Calculated properties

DFT (PBE) gives ordered Si0.5Sn0.5 in C2/c, #15 a lattice constant a of 8.580 Å, a lattice constant b of 8.576 Å, a lattice constant c of 7.290 Å, a density of 4.444 g/cm³, a mean distance to the nearest neighbour of 2.506 Å and a β of the conventional cell of 125.1 °.

rVV10 gives Ge2TeSe in Pmc21 (+2.4% biaxial strain in the (001) plane) a lattice constant a of 4.233 Å, a lattice constant b of 4.655 Å, a lattice constant c of 11.61 Å, a density of 5.106 g/cm³, a mean distance to the nearest neighbour of 2.673 Å and a shortest distance from Ge to its first shell of neighbours of 2.579 Å.

Experiment gives TaFeGe (Pnma) a = 6.241, b = 3.781, c = 7.253 Å (single crystal, single-crystal X-ray diffraction, on the paper's own axes). DFT (PBE) predicts that TaFeGe in Pnma, #62 has a lattice constant a of 6.268 Å, a lattice constant b of 3.855 Å and a lattice constant c of 7.073 Å.

In experiments on Ba2NiWO6 (Fm-3m), a = 8.075 Å (polycrystal, powder X-ray diffraction). DFT (r2SCAN) predicts that Ba2NiWO6 in Fm-3m has a lattice constant a of 8.078 Å, a density of 7.728 g/cm³ and a mean distance to the nearest neighbour of 2.137 Å.